Crystal; Space group; System; Method; Remark; ω_max(Γ) [cm⁻¹]; expt.
hcp palladium; P63/mmc, no. 194; -; PET-MAD-S 1.6 (machine-learned potential); without LO-TO splitting; 216; -
WS2 (tungsten disulphide); -; 2D form, +3% in-plane biaxial strain; PBEsol; without LO-TO splitting; 423; -
TaTiCN; Cm, no. 8; -; PET-MAD-S 1.6 (machine-learned potential); without LO-TO splitting; 658; -
GaBiO2Te; I4mm, no. 107; -; LDA; without LO-TO splitting; 491; -
CuSbSe2; R3m; -; SevenNet-0 (machine-learned potential); without LO-TO splitting; 189; CuSbSe2 (Pnma): highest zone-centre phonon = 223.1 cm⁻¹ (film, far-infrared FTIR)
Co4MoAl; F-43m, no. 216; -; PET-OMat-S (machine-learned potential); without LO-TO splitting; 414; -
MoSnS4; P-6m2, no. 187; +1% isotropic strain within the (0001) plane; PBE+D3(BJ); without LO-TO splitting; 419; -
orthorhombic lead dichloride; -; uniaxially strained by +0.8% along [100]; PBEsol; without LO-TO splitting; 220; -
ordered Sc0.5In0.5N; R-3m, no. 166; +1.5% [0001] uniaxial strain, lateral dimensions fixed; PBE; without LO-TO splitting; 554; -
zinc-blende carborundum; -; +0.5% isotropic strain within the (001) plane; MACE-MPA-0 (machine-learned potential); without LO-TO splitting; 740; unstrained SiC (3C (zinc blende), F-43m): highest zone-centre phonon = 797.5 cm⁻¹ (292 K, FTIR reflectance)
BiSnCuAu; P3m1, no. 156; -; PET-OMat-S (machine-learned potential); without LO-TO splitting; 187; -
KNbO3 (potassium niobium oxide); P4mm, no. 99; -2.4% isotropic strain within the (001) plane; r²SCAN; "doubtful: it relaxed to a cell whose proportions differ from the given one's by over 8%; without LO-TO splitting"; 709; unstrained KNbO3 (orthorhombic perovskite, Amm2): highest zone-centre phonon = 600 cm⁻¹ (ceramic, 300 K, Raman)